We ran PW91 on Ba2ZrTiO6 (P4/mmm) (+2% biaxial strain in the (001) plane) and found that its calculated direct gap Eg,dir is 2.213 eV.
We ran GGA-PBE on an atomically thin sheet of HfVS₂Se₂ (remark: doubtful) and found that its magnetization M is 0.18 μB/atom.
When Mo₃WS₆Se₂ (No. 8) is calculated with HSE06@PBE, the calculated Eg is 1.36 eV.
We ran r2SCAN+rVV10 on GaSc₄N₅ (No. 71) and found that its conduction-band effective mass is 0.32 m₀.
We ran GFN1-xTB (tight binding) on Ag4FCl3 (P4/mmm) and found that its calculated direct gap Eg,dir is 2.364 eV.
We ran PBE+D3(BJ) on C15 Bi₂K (under biaxial strain of +3.6% in the (001) plane) (remark: doubtful: the k-mesh, or the interpolation on it, may be too coarse) and found that its atomic volume is 36.1 Å3/atom.
We ran HSE06@PBE on GaInP₂ (No. 156) (strained +1.5% in shear between [11-20] and [1-100]) and found that its calculated direct gap Eg,dir is 1.355 eV. In experiments on unstrained GaInP2 (alloy, F-43m), the band gap is 1.9 eV (295 K).
When Zn₃MgO₄ (No. 215) is calculated with GGA-PBE, the lattice parameter along the a axis is 4.620 Å, the density is 4.789 g/cm3, the avg. NN distance rNN is 1.992 Å, the min. Zn–1NN distance is 2.007 Å and the first-shell Zn bond distance (max.) is 2.007 Å.
We ran GGA-PBEsol on Al₂GaP₃ (No. 156) and found that its atomic volume is 20.4 Å3/atom.
When In₃GaN₄ (No. 215) is calculated with r2SCANh, the calculated Eg is 0.78 eV.
When Se (No. 152) (uniaxially strained by +2% along [11-20]) is calculated with r2SCAN+D3(BJ), the atomic volume is 27.0 Å3/atom. When unstrained Se (P3221) is measured, the volume is 27.10 Å³/atom (diffraction).
We ran r2SCAN meta-GGA on CdCr₇O₁₂ (No. 204) and found that its magnetization M is 1.00 μB/atom.